{"compound": "wolframite-type ScTaO4", "space_group": "P2/c", "system": "-2% uniaxial strain along [010]", "method": "DFT (r2SCAN)", "ΔE vs. the undeformed cell [meV atom⁻¹]": 2.600, "applied uniaxial stress (σ > 0 for tension) [GPa]": -3.571}
{"compound": "B-type Sc2O3", "space_group": "C2/m", "method": "hybrid DFT (HSE06)", "average volume per atom [Å^3/atom]": 11.0, "measured": "Sc2O3 (Ia-3): volume 11.89 Å³/atom (296 K, diffraction)"}
{"compound": "CsLiGa2S4", "space_group": "I-4", "method": "PET-OMAD-S (machine-learned potential)", "remark": "without LO-TO splitting", "highest phonon wavenumber at q = 0 (without LO–TO splitting) [cm⁻¹]": 354}
{"compound": "AgInSe2", "space_group": "R-3m", "method": "DFT-PBEsol", "E_f [eV per atom]": -0.33, "measured": "AgInSe2 (I-42d): formation enthalpy -241.8 kJ/mol, or -0.6265 eV/atom"}
{"compound": "Li2TeSeO6F2", "space_group": "Cm", "method": "HSE06+D3(BJ)", "bulk modulus B0 [GPa]": 19}
{"compound": "CsRbTeF6", "space_group": "P3", "system": "-1% biaxial strain parallel to (0001)", "method": "SevenNet-l3i5 (machine-learned potential)", "ΔE vs. the undeformed cell [meV atom⁻¹]": 0.434, "mean biaxial stress (tension positive) [GPa]": -0.344}
{"compound": "Cs2NiF5", "space_group": "P4/mmm", "method": "r2SCAN+rVV10", "average volume per atom [Å^3/atom]": 20.2}
{"compound": "Cs2SnBr3ClI2", "space_group": "Fmm2", "method": "DFT-PBEsol", "E_f [eV per atom]": -1.35}